Computed values

nitratine (NaNO3) [R-3c]; HSE06@PBE; calculated band gap E_g 5.2 eV
hexagonal MoSSe [#186]; revTPSS; calculated band gap E_g 0.7 eV; vs experiment: MoSSe (P3m1): optical gap 1.68 eV (film, 1 layer, photoluminescence)
hexagonal SiO2 [#180], +0.75% uniaxial strain parallel to [1-100]; HSE06@PBE; calculated band gap E_g 7.4 eV; vs experiment: unstrained SiO2 (phase not stated): band gap 9.0 eV (indirect)
orthorhombic AlB3N2As2 [#25], 4 GPa; GLLB-SC; calculated band gap E_g 0.9 eV
AgSb2Au [Cmmm]; r2SCAN+D3(BJ); calculated band gap E_g 0.0 eV
trigonal Ru2Rh3Co3 [#156], +3% equibiaxial strain in (0001); r²SCAN; calculated band gap E_g 0.0 eV
orthorhombic MgZn3O4 [#25], -0.75% equibiaxial strain in (001); HSE06@PBE; calculated band gap E_g 2.9 eV; vs experiment: MgZn3O4 (alloy, P63mc): band gap 3.83 eV (film, optical absorption)
tetragonal CaPd2As2 [#139], +1% equibiaxial strain in (001); PBE; calculated band gap E_g 0.0 eV; vs experiment: unstrained CaPd2As2 (I4/mmm): band gap 0 eV (a metal, no gap)
hexagonal GaTe [#186]; HSE06@PBE; calculated band gap E_g 0.5 eV; vs experiment: GaTe (C2/m): band gap 1.69 eV (298 K)
KRb3Ni2O4 [Amm2], -1.2% biaxial strain in the (001) plane; r²SCAN; calculated band gap E_g 1.8 eV
Cu2ReBr6, 2D sheet; r²SCAN; calculated band gap E_g 0.9 eV
rhombohedral Al4C3 [R-3m], -0.8% biaxial strain in the (0001) plane; PBE; calculated band gap E_g 1.3 eV; vs experiment: unstrained Al4C3 (R-3m): band gap 3.0 eV (approximate value)
tetragonal Na4MnN2S [#123], 6 GPa; LDA; calculated band gap E_g 0.0 eV
cubic AuAgZn2 [#225], +0.8% equibiaxial strain in (001); PBE; calculated band gap E_g 0.0 eV
Zr2Sn2Te3Se5, 2D sheet; PW91; calculated band gap E_g 0.0 eV
luzonite-type InGa3As4, -1.2% equibiaxial strain in (001); LDA (remark: doubtful: the gap is so narrow that the bands may be crossed or inverted); calculated band gap E_g 0.1 eV; vs experiment: In0.25Ga0.75As (alloy, F-43m): band gap 1.18 eV (film, strained on GaAs, optical measurement)